DFT results

formula, space group, theory, calculated electronic band gap [eV], observed
trigonal CsAu3Te2, P-3m1, HSE06, 2.46, -
orthorhombic RbCuPaSe3, Cmcm, HSE06, 2.11, -
Ba2BiInS5, Cmc21, GW (G0W0 from r²SCAN), 2.59, band gap = 1.55 eV (UV-vis-NIR optical absorption)
triclinic C16H14O5, P-1, r²SCAN+rVV10, 1.82, -